DFT results

[PBE] ordered Mg0.5Cd0.5S in P4/mmm: volume = 19 Å³/atom
[r2SCAN] rhombohedral germanium selenide in R3m, at 2 GPa: volume = 22 Å³/atom; vs measured: GeSe (Pnma) at ambient pressure: volume = 22.91 Å³/atom (diffraction)
[LDA] dipotassium oxide (K2O) in Fm-3m: volume = 20 Å³/atom; vs measured: volume = 22.22 Å³/atom (diffraction)
[SevenNet-l3i5 (machine-learned potential)] SrCoOSe in Cmcm: volume = 19 Å³/atom
[SevenNet-l3i5 (machine-learned potential)] CoNiTe2 in P-3m1, +2% uniaxial strain along [0001]: volume = 18 Å³/atom
[PET-OMat-S (machine-learned potential)] MgCo6Ge3Si3 in P-6m2, -2.4% biaxial strain in the (0001) plane: volume = 12 Å³/atom
[r2SCAN+D3(BJ)] ordered Zr0.5Ti0.5Cl4 in P2: volume = 26 Å³/atom
[PET-OMat-S (machine-learned potential)] Pb2FeCoO6 in Fm-3m, at 4 GPa: volume = 11 Å³/atom